We ran mBJ on ScAlN2 [R3m, rhombohedral] ((10-10) biaxial strain, ε∥ = +1.5%, ε⊥ = 0) (remark: doubtful: the k-points may have missed a band edge, or a crossing of bands) and found that its computed direct band gap is 4.200 eV. We ran HSE06@PBE on P2Se3 (diphosphorus triselenide) [P2_1/c, monoclinic] and found that its computed direct band gap is 1.655 eV. When ZrSnS3Se [P3m1, trigonal] (uniaxial strain ε = -0.75% along [1-100]) is calculated with HSE06@PBE, the computed direct band gap is 2.186 eV. When rutile TiO2 [P42/mnm] (-1.5% biaxial strain in the (110) plane) is calculated with GW (G0W0@PBE), the computed direct band gap is 3.332 eV. Experiment gives unstrained TiO2 (rutile, P42/mnm) a smallest direct gap of 3.2 eV. We ran DFT (PBEsol) on HfZr2GeO8 [I-4, tetragonal] (biaxial ε∥ = -0.5%, (001) plane) and found that its computed direct band gap is 4.380 eV. We ran HSE06@PBE on Zn2SnGeN4 [Pc, monoclinic] (uniaxial strain ε = -0.75% along [001]) and found that its computed direct band gap is 1.869 eV. When CaMg2Bi2 [P-3m1] is calculated with DFT (PBE), the computed direct band gap is 0.432 eV. When Pb2SnTiO6 [R3m, rhombohedral] is calculated with HSEsol, the computed direct band gap is 4.123 eV. We ran r2SCAN+D3(BJ) on Al2SeS [P-3m1, trigonal] and found that its computed direct band gap is 2.719 eV. When Pb2SSe [P-4m2, tetragonal] is calculated with LAK, the computed direct band gap is 1.220 eV. As measured, PbS0.5Se0.5 (alloy, Fm-3m) has a band gap of 0.33 eV (300 K). We ran MS2 on tetragonal Ruddlesden-Popper Sr3Hf2O7 (P = 7.5 GPa) and found that its computed direct band gap is 4.125 eV. When GaAl2As2Sb [Imm2] is calculated with GW (G0W0@PBEsol), the computed direct band gap is 1.620 eV. We ran r2SCAN meta-GGA on Al2O3 [R-3] (-1% uniaxial strain along [0001]) and found that its computed direct band gap is 6.795 eV. Experimentally, unstrained Al2O3 (α, R-3c) has a band gap of 8.7 eV (single crystal). When Pb2HfTiO6 [Fm-3m, cubic] is calculated with r2SCANh, the computed direct band gap is 3.772 eV. When T-phase silver niobate is calculated with HSE06@PBE, the computed direct band gap is 2.998 eV. Experimentally, AgNbO3 (Pbcm) has a band gap of 2.8 eV (polycrystal, UV-vis absorption). We ran r2SCAN meta-GGA on SnSi3 [P-4m2] and found that its computed direct band gap is 0.687 eV. We ran r2SCAN meta-GGA on an isolated sheet of Ga2Ge2S5 (at the lattice parameters of Sc2Ge2S5) (remark: doubtful: the gap is so narrow that the bands may be crossed or inverted) and found that its computed direct band gap is 1.015 eV. We ran PBE0@PBE on ε-indium monoselenide and found that its computed direct band gap is 1.559 eV. When it is measured, the band gap is 1.31 eV (4 K, near-band-edge photoluminescence peak). We ran HSE06 hybrid DFT on 1T-platinum disulfide [P-3m1, trigonal] (at the lattice parameters of PtSe2) and found that its computed direct band gap is 1.162 eV. When rhombohedral Ba2BiSbO6 is calculated with DFT (PBE), the computed direct band gap is 2.602 eV. We ran HSE06 hybrid DFT on MgLa2O4 [I4/mmm] and found that its computed direct band gap is 4.035 eV. We ran PBE0 on rock-salt sodium bromide [Fm-3m, cubic] and found that its computed direct band gap is 6.032 eV. Measurements on it find a band gap of 7.5 eV (NaCl structure). We ran r2SCAN meta-GGA on Ba2OTe [R-3m, rhombohedral] (biaxial ε∥ = -0.75%, (11-20) plane) and found that its computed direct band gap is 1.896 eV. Measurements on unstrained Ba2OTe (P4/nmm) find a band gap of 2.93 eV (single crystal, optical absorption edge). We ran r2SCAN meta-GGA on cubic perovskite lead zirconate and found that its computed direct band gap is 2.882 eV. When Mg2ZnO3 [I4/mmm, tetragonal] (uniaxial strain ε = -1.6% along [100]) is calculated with DFT-LDA, the computed direct band gap is 3.335 eV. We ran GW (G0W0@PBE) on cubic strontium titanate [Pm-3m, cubic] (+1.6% strain along the [110] axis, no transverse cell relaxation) and found that its computed direct band gap is 3.566 eV. Experiment gives unstrained SrTiO3 (perovskite, Pm-3m) a smallest direct gap of 3.75 eV (ellipsometry). We ran PBEsol0 on Li2CuTeS3I [Cm, monoclinic] (biaxial ε∥ = +2%, (010) plane) and found that its computed direct band gap is 2.818 eV. When CuAlCl2Br2 [Cm, monoclinic] (+2% strain along the [010] axis, no transverse cell relaxation) is calculated with DFT-LDA, the computed direct band gap is 1.355 eV. As measured, unstrained CuAlCl2Br2 (alloy, P-42c) has an optical gap of 4.39 eV (diffuse reflectance onset). When CdBiO2Cl [Cmcm, orthorhombic] is calculated with DFT (PBE), the computed direct band gap is 1.603 eV. When CsLiTa2O6 [R32] (on the lattice of RbLiTa2O6) is calculated with HSE06@PBE, the computed direct band gap is 3.960 eV. When SnC3 [P-4m2, tetragonal] is calculated with PBE0@PBE, the computed direct band gap is 2.167 eV. We ran DFT (PBE) on WO3 (tungsten trioxide) [P1, triclinic] and found that its computed direct band gap is 2.914 eV. Experimentally, WO3 (P21/c) has a smallest direct gap of 3.5 eV (direct optical gap, photoelectrochemical).